Simulation summary

ordered GaTe0.5Se0.5 in P3m1 | MACE-MPA-0+D3(BJ) (machine-learned potential) | cell volume per atom 27 Å³ per atom
MoReS4 in P-6m2, at 1 GPa | optB88-vdW | cell volume per atom 18 Å³ per atom
ScAuSe2 in P3m1 | PBEsol | cell volume per atom 25 Å³ per atom
Na5LiSe6 in P-62m | PET-MAD-S 1.6 (machine-learned potential) | cell volume per atom 25 Å³ per atom
ordered Cd0.25Zn0.75S0.75Se0.25 in Pm, +1.5% isotropic strain within the (001) plane | PBEsol | cell volume per atom 22 Å³ per atom
FeTaS4 in P-6m2, -1.5% biaxial strain in the (0001) plane | PBE+D3(BJ) | cell volume per atom 17 Å³ per atom
BaH2Cu3V2O10 in C2/m, -1% biaxial strain in the (010) plane | PET-MAD-S 1.6 (machine-learned potential) | cell volume per atom 12 Å³ per atom; vs experimental value: unstrained BaH2Cu3V2O10 (C2/m): volume = 11.64 Å³/atom (diffraction)
ordered Cd0.5Hg0.5Te in P3m1 | PET-OMat-S (machine-learned potential) | cell volume per atom 37 Å³ per atom
chalcopyrite CuAlSe2 in I-42d | PET-OMAD-S (machine-learned potential) | cell volume per atom 21 Å³ per atom; vs experimental value: volume = 21.54 Å³/atom (diffraction)
AgAu2Co in I4/mmm | PBE | cell volume per atom 16 Å³ per atom
ordered Sn0.8Ge0.2Se0.2Te0.8 in R3m, -1.2% isotropic strain within the (0001) plane | PBEsol | cell volume per atom 29 Å³ per atom
GaScP2O8 in P-4 | PBEsol | cell volume per atom 17 Å³ per atom
Zr4Nb2C3N3 in P-3m1, +1.2% uniaxial strain along [11-20] | PET-OMat-S (machine-learned potential) | cell volume per atom 12 Å³ per atom
ordered Sr0.5Ca0.5CuO2 in P4/mmm, -0.5% isotropic strain within the (001) plane | PBE | cell volume per atom 13 Å³ per atom
NbRuSr2O6 in P4/mmm | MACE-MPA-0 (machine-learned potential) | cell volume per atom 13 Å³ per atom
MnP-type molybdenum monoarsenide | PET-OMat-S (machine-learned potential) | cell volume per atom 16 Å³ per atom
cubic perovskite cesium lead bromide, external pressure of 0.5 GPa | PBE | cell volume per atom 42 Å³ per atom; vs experimental value: CsPbBr3 (Pm-3m) at ambient pressure: volume = 40.45 Å³/atom (diffraction)
Sn4PbTe5 in I4/mmm | PBEsol | cell volume per atom 31 Å³ per atom
WTa4N5 in P-6m2, uniaxial strain ε = -1% along [0001] | r²SCAN | cell volume per atom 11 Å³ per atom
AlB2-type CrB2 in P6/mmm, at 16 GPa | PBE | cell volume per atom 7 Å³ per atom; vs experimental value: CrB2 (P6/mmm) at ambient pressure: volume = 7.82 Å³/atom (diffraction)
MoNbTaSi6 in P2 | PBE | cell volume per atom 14 Å³ per atom
ordered ZnS0.6Te0.4 in C2, uniaxial strain ε = +1% along [010] | Stillinger-Weber (force field) | cell volume per atom 23 Å³ per atom
CuCo8NbTi2 in Pmm2, +2% isotropic strain within the (001) plane | PBEsol | cell volume per atom 12 Å³ per atom
AlAgTi2 in P4/mmm | PET-OMat-S (machine-learned potential) | cell volume per atom 17 Å³ per atom
Mn2BaSb2 in I4/mmm, uniaxial strain ε = -1.2% along [110] | PBEsol (remark: not the ground state) | cell volume per atom 25 Å³ per atom
PbZnS2 in R-3m | PBEsol | cell volume per atom 20 Å³ per atom
ordered Ga0.5Al0.5As0.25Sb0.75 in Pm | PBEsol | cell volume per atom 27 Å³ per atom
TiSi3O8 in P-4m2, ordered P-4m2 structure | PBEsol | cell volume per atom 19 Å³ per atom
ordered LiTa0.5Nb0.5O3 in R-3, uniaxial strain ε = -1% along [1-100] | PW91 | cell volume per atom 11 Å³ per atom
15R-ZnS in R3m, at 6 GPa | PBEsol | cell volume per atom 18 Å³ per atom; vs experimental value: ZnS (15-layer polytype, R3m) at ambient pressure: volume = 19.85 Å³/atom (diffraction)
GaCuRe2 in P4/mmm | PBEsol | cell volume per atom 13 Å³ per atom
2H-Si0.5Ge0.5, uniaxial strain ε = -3% along [11-20] | PW91 | cell volume per atom 22 Å³ per atom